[PBE+D3(BJ)] WSTe (P-6m2), -1.2% isotropic strain within the (0001) plane: strain energy per atom = 4.809 meV/atom, direction-averaged in-plane stress σ_ip (positive for tension) = -3.035 GPa
[non-SCC DFTB (tight binding)] rutile-type SiO₂: total-energy difference E − E_C2 = 137.5 meV/atom
[TPSS] AlLaMgO₄ (I4mm): m_e* = 0.35 mₑ
[PET-OMat-S (machine-learned potential)] AlScGaN3 (P3m1): wavenumber of the lowest-lying optical phonon at the Brillouin zone centre (negative if imaginary) = 125.4 cm-1
[LDA] Li₂KBN₂ (I4/mmm), +1.5% biaxial strain in (110), no Poisson relaxation: strain energy per atom = 2.246 meV/atom, direction-averaged in-plane stress σ_ip (positive for tension) = 2.408 GPa
[SevenNet-l3i5 (machine-learned potential)] Co3Ni2Pd (P-3m1): wavenumber of the lowest-lying optical phonon at the Brillouin zone centre (negative if imaginary) = 63.50 cm-1
[LDA] SnO₂ (P6₂22): atomic volume = 21.3 Å3/atom; vs measured: SnO2 (P42/mnm): volume 11.97 Å³/atom (diffraction)
[HSE06] SnHgSeTe (P4/mmm): calculated band gap = 0.00 eV
[r²SCAN+D3(BJ)] Hg2ClI (I4mm), +2% uniaxial strain along [110]: wavenumber of the lowest-lying optical phonon at the Brillouin zone centre (negative if imaginary) = 31.91 cm-1
[vdW-DF-C09] CoFeB₂ (P2₁/m): maximum local spin moment = 0.825 μB
[GGA-PBEsol] Ta2W2MoN5 (C2): calculated band gap = 0.00 eV
[MACE-MPA-0 (machine-learned potential)] NbLuO₄ (P-4m2) (remark: without LO-TO splitting): highest phonon wavenumber at q = 0 (without LO–TO splitting) = 629 cm-1
[SCAN] Zr₂SrBaO₆ (Cmmm) (remark: doubtful: it includes the strain energy of another functional's geometry): heat of formation = -3.67 eV/atom
[MACE-MPA-0+D3(BJ) (machine-learned potential)] HfZr₃O₈ (Amm2), -1.5% isotropic strain within the (001) plane: strain energy per atom = 8.836 meV/atom, direction-averaged in-plane stress σ_ip (positive for tension) = -8.423 GPa
[PBE+U] PbV₆Zr₂O₁₈ (P-1): atomic volume = 11.6 Å3/atom
[GGA-PBE] spinel CdIn2O4 (Fd-3m), -1% biaxial strain in the (110) plane: calculated lowest direct band-gap energy E_dir = 1.024 eV
[GGA-PBEsol] Nb₂TaRb₃O₉ (Cm) (remark: doubtful): directional harmonic mean hole mass ⟨1/m_h*⟩⁻¹ = 1.746 mₑ
[MACE-MPA-0 (machine-learned potential)] Tl2Na3Ag3Se4 (Cm) (remark: without LO-TO splitting): highest phonon wavenumber at q = 0 (without LO–TO splitting) = 240 cm-1
[r²SCAN] HgSiSe₃ (Cm), at 1.5 gigapascals: calculated band gap = 0.00 eV
[GGA-PBE] Y₂GeSiO₇ (Cm), cell parameters taken from La₂GeSiO₇: mean nearest-neighbour distance = 1.842 Å, avg. NN distance at the Y site (6 neighbors) = 2.401 Å
[HSE06@PBE] LiPSe2 (Cc), on the lattice of LiAsSe2: calculated band gap = 1.62 eV
[rigid-ion Morse (force field)] Li₂O (Fm-3m), +1.2% isotropic strain within the (001) plane: wavenumber of the lowest-lying optical phonon at the Brillouin zone centre (negative if imaginary) = 472.4 cm-1
[GGA-PBE] HgBaF₂Cl₂ (R-3m): m_e* = 0.94 mₑ
[GGA-PBE] FeGa2Al4 (Cmcm): net magnetic moment μ = 0.00 μB per atom
[rigid-ion Morse (force field)] GeSi₃O₈ (P321), ordering with P321 symmetry, 50% of pairs unlike: energy relative to the ordered P3 structure = -0.006 meV/atom
[GGA-PBE] InAgCoSb (Pmn2₁): density ρ = 8.223 g/cm³, mean nearest-neighbour distance = 2.632 Å, a-axis length = 3.150 Å, unit-cell edge length c = 7.066 Å, avg. NN distance at the In site (6 neighbors) = 2.848 Å
[r²SCAN] Co₈Nb₂TaTi (R3m), -1.5% isotropic strain within the (0001) plane: a-axis length = 4.629 Å, unit-cell edge length c = 23.28 Å, density ρ = 10.22 g/cm³, mean nearest-neighbour distance = 2.436 Å, shortest Nb nearest-neighbour distance = 2.683 Å, longest Nb–neighbour distance in the first coordination sphere = 2.917 Å
[optB88-vdW] ZnMgO₂ (R-3m), +1.2% isotropic strain within the (0001) plane: calculated band gap = 2.48 eV; vs measured: ZnMgO2 (alloy, P63mc): band gap 4.5 eV (film)
[PET-OMAD-S (machine-learned potential)] BiSb (R3m): bulk modulus B_0 = 40 GPa
[GFN1-xTB (tight binding)] Bi₆TeSe₅ (P3m1), +2% isotropic strain within the (0001) plane: strain energy per atom = 4.517 meV/atom, direction-averaged in-plane stress σ_ip (positive for tension) = 1.323 GPa
[PET-OMat-S (machine-learned potential)] SrCaAsI (Pmm2): G_Hill = 3.41 GPa, aggregate Young's modulus Y (VRH) = 9.66 GPa, Poisson's ratio (Hill) = 0.417, polycrystalline longitudinal sound velocity = 2.820 km/s, S-wave velocity of the polycrystalline material = 1.064 km/s, elastic Debye temperature θ_D = 100.7 K
[GGA-PBE] beta-Co, FM ordering: electronic DOS in a window of about ±0.4 eV centered on the Fermi energy = 1.149 states/eV per atom, spin polarization near E_F = -59.14 %, maximum local spin moment = 1.624 μB; vs measured: Co (cubic close-packed (fcc), nanocrystalline, Fm-3m): ordered moment 1.8 μB (film, 21.6 nm, for Co, 300 K, SQUID magnetometry)